Compound & Space group & System & Method & Remark & Result & measured \\
\hline
tetragonal Zn$_{4}$Ag$_{5}$Ta & P4/mmm & - & HSE06 hybrid DFT & - & calculated E$_{gap}$ 0.00 eV & - \\
orthorhombic BiSnCu & Fddd & - & PET-OMat-S (machine-learned potential) & - & G$_{H}$ 9.38 GPa; isotropic Young's modulus in the Voigt–Reuss–Hill (VRH) scheme 26.70 GPa; Poisson's ratio ν$_{H}$ in the Hill approximation 0.423; polycrystalline longitudinal elastic wave velocity v$_{l}$ 2.746 km s⁻¹; transverse elastic wave velocity in the polycrystal 1.005 km s⁻¹; Debye temperature Θ$_{D}$ from the average sound velocity 119.0 K & - \\
cubic SiN$_{2}$ & Pa$\bar{3}$ & -1.2% uniaxial strain along [001] & mBEEF & doubtful & directional harmonic mean hole mass ⟨1/m$_{h}$*⟩⁻¹ 0.721 m_0 & - \\
rhombohedral Al$_{2}$Ti$_{5}$CN$_{2}$ & R$\bar{3}$m & - & MACE-MPA-0 (machine-learned potential) & - & bulk modulus B$_{0}$ 163 GPa & - \\
orthorhombic NiNbGe & Pnma & - & r2SCAN meta-GGA & - & density of electronic states g(E) within roughly 0.4 eV on either side of the Fermi level 0.584 states/eV per atom & - \\
hexagonal Hg$_{2}$U & P6/mmm & - & BEEF-vdW & - & V/N 24.6 Å³/atom & volume = 23.00 Å³/atom (diffraction) \\
Al2InGa5As7Sb & Pm & +1% uniaxial strain along [001] & DFT (PBEsol) & - & V/N 24.5 Å³/atom & - \\
tetragonal NiCoFe$_{2}$ & I4/mmm & - & WC & - & density of electronic states g(E) within roughly 0.2 eV on either side of the Fermi level 1.283 states/eV per atom; ⟨v$_{F}$⟩ 2.504 10⁵ m/s; spin polarisation in the vicinity of the Fermi level -9.15 %; maximum spin magnetic moment on a single atom 2.409 μB; magnetocrystalline anisotropy energy (positive for an easy axis) 0.052 meV atom⁻¹; volumetric magnetocrystalline anisotropy K$_{mc}$ (positive for easy axis, negative for easy plane) 0.781 MJ/m³ & - \\